First-principles data

Crystal, Space group, Method, K0 [GPa], expt.
GaIr3Mo3, "P6_3/m, hexagonal", r2SCAN+rVV10, 299, -
GeO6Si2, "C2/c, monoclinic", r2SCAN+rVV10, 32, -
KPb5LuO12, C2/m, r2SCAN+rVV10, 66, -
Br10C2Ca3Pr4, "C2/m, monoclinic", r2SCAN+rVV10, 23, -
NaSr4GdAg6(AsO4)6, P1, DFT-r2SCAN, 74, -
GaSi5Ta3, "C2, monoclinic", DFT-r2SCAN, 189, -
AsCsS5Se, "P1, triclinic", r2SCAN+rVV10, 12, -
C4N2ThZr5, "P2_1/m, monoclinic", DFT-r2SCAN, 194, -
MgSeO3·2H2O, P21/c, DFT-r2SCAN, 49, -
FeMg2N6Ti3, "C2/m, monoclinic", DFT-r2SCAN, 230, -
VW11O33, P1, r2SCAN+U, 153, -
CaSbSc, "P4/nmm, tetragonal", DFT-PBEsol, 52, -
CaCuO2, P4/mmm, r2SCAN+U, 136, bulk modulus = 96 GPa
Cu4F2K2Ni, "P4/nmm, tetragonal", DFT-r2SCAN, 37, -
Hf2N2Po, "C2/c, monoclinic", DFT-r2SCAN, 87, -
Na2TaW5N8, P3m1, DFT-r2SCAN, 250, -